Calculated properties

Formula  Space group  System  Method  Result  observed
GeO2  I-4m2  -  PBE  volume 17.6 Å³/atom  GeO2 (P42/mnm): volume 9.26 Å³/atom (diffraction)
GdIn  Pm-3m  lattice fixed to that of CaIn  r2SCAN  magnetization M 3.73 μ_B/atom  -